Calculated properties

* AsCuGeSe [R3m, #160], (11-20)-oriented surface, 5.9 Å thin film: PBEsol γ_surf 0.56 J m-2
* B2Ba2CoO6 [C2/m, #12], (100)-oriented surface, 8.3 Å thin film: r²SCAN+rVV10 (remark: not the ground state) VBM depth below vacuum 3.30 eV
* ordered W0.2Mo0.8N [P-6m2, #187]: PBEsol+U mean density of states in a window of roughly ±0.4 eV centred on E_F 0.568 states/eV per atom
* NbMoCN [P-6m2], Mn substituting for Mo, 1 in 8: r2SCAN substitution energy 1.26 eV
* Ca3Pd4Zr [P4/mmm, #123], (110)-oriented surface, 12.0 Å thin film: PBEsol E_vac − E_F 3.27 eV
* LaScIn [P4/nmm], (001) surface, 7.8 Å film: MS-PBEl E_vac − E_F 2.37 eV
* α-tantalum hemicarbide, Ir_Ta, site fraction 1/18: MS-B86bl mean density of states in a window of roughly ±0.4 eV centred on E_F 0.318 states/eV per atom
* CuRhScSi2 [I-4m2, #119], neutral Si_Rh, supercell of 25 atoms: PBEsol mean density of states in a window of roughly ±0.4 eV centred on E_F 0.465 states/eV per atom
* NbC (niobium(IV) carbide) [P-6m2, #187]: r²SCAN+rVV10 atomic volume 11.5 Å³/atom [lab value: NbC (Fm-3m): volume 11.16 Å³/atom (diffraction)]
* O3ScV [Pnma, #62], (001)-oriented surface, 5.0 Å thin film: HSE06 VBM depth below vacuum 5.29 eV
* ordered Hg0.75Zn0.25S [Cm, #8], (010)-oriented surface, 4.0 Å thin film: r2SCAN calculated E_g (direct) 1.759 eV
* InTaO3 [C2/m]: r2SCAN G_Hill 12.70 GPa, aggregate Young's modulus Y (VRH) 34.20 GPa, polycrystalline Poisson's ratio ν (Hill average) 0.347, speed of sound (longitudinal, polycrystalline) 2.842 km/s, transverse elastic wave velocity in the polycrystal 1.376 km/s
* CaRb2Se4Zn2 [C2/m, #12], (010)-oriented surface, 6.2 Å thin film: r2SCAN VBM depth below vacuum 3.64 eV
* GaIr4TiZn2 [P4/mmm, #123], Mo_Ti, site fraction 1/4: PET-OMat-S (machine-learned potential) substitution energy 2.49 eV
* BaPdSn [P2_13, #198]: PBEsol lowest optical phonon frequency at Γ (imaginary shown as negative) 38.35 cm-1
* HfTi4C2N3 [C2/m], (001) surface, 9.7 Å film: r2SCAN γ_surf 2.54 J m-2